Formula; Symmetry; System; expt.; Method; Mean atomic volume [Å³ per atom]
ZrTiN2; P4/mmm, No. 123; -; -; PBEsol; 10.7
GaAl2Sb3; Imm2, No. 44; -; -; SevenNet-l3i5+D3(BJ) (machine-learned potential); 28.8
cubic InN; -; (001)-plane biaxial strain: -2.4%; unstrained InN (P63mc): volume = 15.39 Å³/atom (diffraction); GFN1-xTB (tight binding); 17.0
TiNbO4; Cmmm, No. 65; -; -; PBEsol; 11.0
RbLiTe2; P63/mmc; -; -; PBEsol; 36.6
EuGe2-type CaSi2; -; -; volume = 22.25 Å³/atom (diffraction); PBEsol; 20.9
AuSn2; I4/mmm, No. 139; (001)-plane biaxial strain: -2.4%; unstrained AuSn2 (Pbca): volume = 23.72 Å³/atom (diffraction); PBEsol; 22.5
Ba2RuMnBi4; I-4m2, No. 119; -; -; MACE-MPA-0 (machine-learned potential); 31.8